When Lu4ErV2B7 [Cmmm] is calculated with DFT (PBE), the lattice parameter along the a axis is 8.361 Å, the b-axis length is 14.68 Å and the c lattice constant is 3.519 Å.
We ran PBEsol0 on SiC2 [P-3m1] (-1% biaxial strain in the (0001) plane) and found that its calculated E_g (direct) is 3.526 eV.
When In2GaP3 [Imm2] (-0.8% uniaxial strain along [010]) is calculated with PBEsol+D3, the electron band mass is 0.07 m_0.
When an atomically thin sheet of Sb2SeTe2 (+2% uniaxial strain along the shortest lattice vector) is calculated with DFT (PBEsol), the direction-averaged hole mass m_h (harmonic mean) is 0.496 m_0.
When cubic zinc(II) sulfide is calculated with DFT (r2SCAN) (remark: doubtful: it includes the strain energy of another functional's geometry), the total energy with respect to the R3m structure is -0.75 meV per atom.
We ran rSCAN on HfZr2N3 [I4/mmm] and found that its electronic DOS in a window of about ±0.2 eV centered on the Fermi energy is 0.297 states/eV per atom.
We ran PET-MAD-S 1.6 (machine-learned potential) on Sn6GeC9 [R3m] and found that its wavenumber of the lowest-lying optical phonon at the Brillouin zone centre (negative if imaginary) is -198.4 cm-1.
When In3AlO6 [R3] (biaxially strained by +1.6% in the (0001) plane) is calculated with DFT-LDA, the mean biaxial stress (tension positive) is 6.051 GPa.
We ran DFT (r2SCAN) on Rb2K2Co3O6 [C2/m] and found that its net magnetic moment μ is 0.39 μ_B/atom.
When OsPb [P2_13] is calculated with DFT-LDA, the arithmetic mean of the Voigt and Reuss shear moduli is 27.37 GPa, the modulus of elasticity (Hill average) is 77.85 GPa, the elastic stiffness c11 is 213.3 GPa, the elastic stiffness c12 is 143.9 GPa, the elastic stiffness c44 is 23.34 GPa and the Voigt-Reuss-Hill Poisson ratio ν_VRH is 0.422.
We ran DFT-LDA on Cs2MgAsI [Ima2] and found that its E_form is -0.94 eV/atom.
When SnSi4C5 [P3m1] is calculated with PET-OMat-S (machine-learned potential), the E_form is 0.06 eV/atom.
When TbGaAs [P-6m2] is calculated with MACE-MPA-0 (machine-learned potential), the elastic stiffness c11 is 79.00 GPa, the elastic stiffness c12 is 102.9 GPa, the elastic stiffness c13 is 52.16 GPa, the elastic stiffness c33 is 142.8 GPa and the elastic stiffness c44 is 44.79 GPa.
We ran MACE-MPA-0 (machine-learned potential) on rock-salt lead(II) selenide [Fm-3m] (biaxially strained by +0.5% in the (111) plane) and found that its average volume per atom is 30.4 Å3/atom. Experiment gives unstrained PbSe (Fm-3m) a volume of 28.71 Å³/atom (diffraction).
When AgBiO2 [R-3m] is calculated with DFT-LDA, the total energy with respect to the P4mm structure is -117.5 meV per atom.
We ran MACE-MPA-0 (machine-learned potential) on TiCo6Ge6 [P6/mmm] (+2% biaxial strain in the (11-20) plane, other dimensions held) and found that its energy relative to the unstrained structure is 13.76 meV per atom and its mean biaxial stress (tension positive) is 7.941 GPa.
We ran PBE+D3(BJ) on WMoS2Se2 [P-6m2] and found that its elastic stiffness c13 is 12.17 GPa, its elastic stiffness c33 is 68.08 GPa and its elastic stiffness c44 is 23.03 GPa.
We ran DFT (PBEsol) on YTaO4 [P21] (+1% biaxial strain in the (001) plane) and found that its average volume per atom is 11.9 Å3/atom. Experimentally, unstrained YTaO4 (P2/c) has a volume of 12.25 Å³/atom (diffraction).
When CdScGaC2 [P-4m2] is calculated with SevenNet-0 (machine-learned potential), the average volume per atom is 15.1 Å3/atom.
When NaMoO3 [R-3c] (+1% biaxial strain in the (0001) plane) is calculated with DFT-LDA, the average volume per atom is 11.3 Å3/atom.
We ran DFT (PBEsol) on rock-salt HfC [Fm-3m] and found that its E_form is -1.01 eV/atom. Experiment gives it a formation enthalpy of -230.3 kJ/mol (B1, 298 K).
We ran DFT (r2SCAN) on NaCl-type tin monoarsenide (remark: without LO-TO splitting) and found that its highest Γ-point phonon frequency is 82 cm-1.
When In2GeHfO7 [Cm] is calculated with DFT (PBEsol), the electron band mass is 0.36 m_0.
When InAu2Sn [F-43m] is calculated with RPBE, the electronic DOS in a window of about ±0.2 eV centered on the Fermi energy is 0.480 states/eV per atom and the mean Fermi speed is 11.15 10⁵ m/s.
When Fe4Co [Fmmm] is calculated with RPBE, the electronic DOS in a window of about ±0.2 eV centered on the Fermi energy is 0.782 states/eV per atom, the DOS spin polarization near E_F is 10.17 % and the maximum site-projected spin moment is 2.449 μB.
When orthorhombic palladium diselenide [Pbca] is calculated with rVV10, the average volume per atom is 21.2 Å3/atom. Measurements on it find a volume of 21.20 Å³/atom (diffraction).
When BaSrHfZrO6 [F-43m] is calculated with DFT (PBE), the density is 6.664 g/cc, the mean nearest-neighbour distance is 2.268 Å, the lattice parameter along the a axis is 8.381 Å and the average Zr-site bond length (6 nearest neighbors) is 2.097 Å.
We ran DFT (PBE) on Mg3ZnO4 [Cmmm] and found that its total energy with respect to the R-3m structure is -1.93 meV per atom.
We ran PET-OMat-S (machine-learned potential) on Hf6BSn2 [P-62m] and found that its E_form is -0.37 eV/atom.
We ran r2SCAN+rVV10 on SnGeSTe [R3m] and found that its direction-averaged hole mass m_h (harmonic mean) is 0.126 m_0.
When silicon dioxide (SiO2) [Imma] is calculated with rSCAN (remark: doubtful: it includes the strain energy of another functional's geometry), the E_form is -3.05 eV/atom. In the lab, SiO2 (α-tridymite) shows a formation enthalpy of -909 kJ/mol, or -3.14 eV/atom.
We ran DFT (PBE) on NbTaSi2 [Pmm2] (2.5 GPa) and found that its calculated energy band gap is 0.00 eV.